{"formula": "Si", "sg": "P6_3/mmc, hexagonal", "xc": "PET-OMAD-S (machine-learned potential)", "remark": "without LO-TO splitting", "top optical phonon [cm⁻¹]": 260, "experimental value": "Si (Fd-3m): highest zone-centre phonon 521 cm⁻¹ (at room temperature, by Raman spectroscopy)"}
{"formula": "hcp Sc", "sg": "P6_3/mmc, hexagonal", "case": "(10-10) biaxial strain, ε = +0.75%", "xc": "PBEsol", "remark": "without LO-TO splitting", "top optical phonon [cm⁻¹]": 228, "experimental value": "unstrained Sc (P63/mmc): highest zone-centre phonon 230.5 cm⁻¹ (inelastic neutron scattering)"}
{"formula": "tetragonal AgInSe2", "xc": "MACE-MPA-0 (machine-learned potential)", "remark": "without LO-TO splitting", "top optical phonon [cm⁻¹]": 189, "experimental value": "highest zone-centre phonon 219 cm⁻¹ (single crystal, polarised far-infrared reflectivity at room temperature)"}
{"formula": "B1 InN", "case": "(001) biaxial strain, ε = +2.4%", "xc": "PBEsol", "remark": "without LO-TO splitting", "top optical phonon [cm⁻¹]": 357, "experimental value": "InN (F-43m): highest zone-centre phonon 457 cm⁻¹ (film, Raman scattering)"}
{"formula": "HfSiO4", "sg": "F-43m", "case": "-2.4% biaxial strain in the (001) plane, other dimensions held", "xc": "PBE", "remark": "without LO-TO splitting", "top optical phonon [cm⁻¹]": 1132, "experimental value": "unstrained HfSiO4 (I41/amd): highest zone-centre phonon 1022 cm⁻¹ (powder, Raman spectroscopy)"}
{"formula": "SnC", "sg": "Fm-3m, cubic", "xc": "PW91", "remark": "without LO-TO splitting", "top optical phonon [cm⁻¹]": 180}
{"formula": "MgCd3S2Se2", "sg": "P3m1, trigonal", "xc": "PET-OMAD-S (machine-learned potential)", "remark": "without LO-TO splitting", "top optical phonon [cm⁻¹]": 346}
{"formula": "NbMo", "sg": "Pm-3m, cubic", "xc": "optB88-vdW", "remark": "without LO-TO splitting", "top optical phonon [cm⁻¹]": 248}
{"formula": "SiO2", "sg": "P6_322, hexagonal", "case": "(0001) biaxial strain, ε = -1.2%", "xc": "PBE", "remark": "without LO-TO splitting", "top optical phonon [cm⁻¹]": 1229, "experimental value": "unstrained SiO2 (P42/mnm): highest zone-centre phonon 966.2 cm⁻¹ (Raman)"}
{"formula": "In3Ga2AlP6", "sg": "P3m1, trigonal", "xc": "PET-OMat-S+D3(BJ) (machine-learned potential)", "remark": "without LO-TO splitting", "top optical phonon [cm⁻¹]": 438}
{"formula": "Au4OS", "sg": "P-43m, cubic", "xc": "r2SCAN", "remark": "without LO-TO splitting", "top optical phonon [cm⁻¹]": 537}
{"formula": "GdYO2", "sg": "R3m, rhombohedral", "xc": "MACE-MPA-0 (machine-learned potential)", "remark": "without LO-TO splitting", "top optical phonon [cm⁻¹]": 336}
{"formula": "LaSi2", "sg": "P6/mmm, hexagonal", "xc": "r2SCAN", "remark": "doubtful: differences from other cells or methods may come from unequal k-meshes, smearings or other settings; without LO-TO splitting", "top optical phonon [cm⁻¹]": 380}
{"formula": "AuCu2Sn", "sg": "P-6m2, hexagonal", "xc": "PET-OMat-S (machine-learned potential)", "remark": "without LO-TO splitting", "top optical phonon [cm⁻¹]": 232}
{"formula": "InTe", "sg": "P63/mmc", "case": "on the lattice of InSe", "xc": "LDA", "remark": "without LO-TO splitting", "top optical phonon [cm⁻¹]": 257}
{"formula": "ScGaN2", "sg": "R-3m, rhombohedral", "xc": "PBEsol", "remark": "without LO-TO splitting", "top optical phonon [cm⁻¹]": 638}
{"formula": "TeSMo2O12", "sg": "I4mm, tetragonal", "xc": "PET-OMAD-S (machine-learned potential)", "remark": "without LO-TO splitting", "top optical phonon [cm⁻¹]": 1193}
{"formula": "B2NP", "sg": "P-6m2, hexagonal", "xc": "LDA", "remark": "without LO-TO splitting", "top optical phonon [cm⁻¹]": 1372}
{"formula": "L12 Ni3Mn", "sg": "Pm-3m", "xc": "LDA", "remark": "without LO-TO splitting", "top optical phonon [cm⁻¹]": 310}
{"formula": "GeSnSe4", "case": "sheet", "xc": "PET-OMAD-S (machine-learned potential)", "remark": "without LO-TO splitting", "top optical phonon [cm⁻¹]": 271}
{"formula": "Mg4S2SeTe", "sg": "P3m1, trigonal", "xc": "PBEsol", "remark": "without LO-TO splitting", "top optical phonon [cm⁻¹]": 380}
{"formula": "Yb2Ti2O7", "sg": "Fd-3m", "case": "+3% biaxial strain in the (001) plane", "xc": "PBEsol", "remark": "without LO-TO splitting", "top optical phonon [cm⁻¹]": 772}
{"formula": "GeSi11", "sg": "Cm, monoclinic", "xc": "PET-MAD-S 1.6 (machine-learned potential)", "remark": "without LO-TO splitting", "top optical phonon [cm⁻¹]": 506}
{"formula": "ZrSiO4", "sg": "Cmmm, orthorhombic", "xc": "PET-OMat-S+D3(BJ) (machine-learned potential)", "remark": "without LO-TO splitting", "top optical phonon [cm⁻¹]": 836, "experimental value": "ZrSiO4 (zircon, tetragonal, I41/amd): highest zone-centre phonon 1008 cm⁻¹ (Raman spectroscopy)"}